DFT results

* IrNi₂Si₆ (I4/mmm, no. 139): SevenNet-l3i5 (machine-learned potential) lowest ω_opt(Γ) (< 0 if imaginary) 82.59 1/cm
* ordered Zr₀.₂₅Ti₀.₇₅O₂ (P4̄m2, no. 115), -3.6% (110) biaxial strain: GLLB-SC (remark: doubtful) hole conductivity effective mass (directional harmonic mean) 2.210 mₑ
* Ti3Ag (Pm-3m): revPBE volume 17.5 Å3/atom [lab value: Ti3Ag (P4/mmm): volume = 17.31 Å³/atom (diffraction)]
* delta-AuSn (P63/mmc): DFT-PBEsol volume 23.3 Å3/atom [lab value: volume = 22.35 Å³/atom (diffraction)]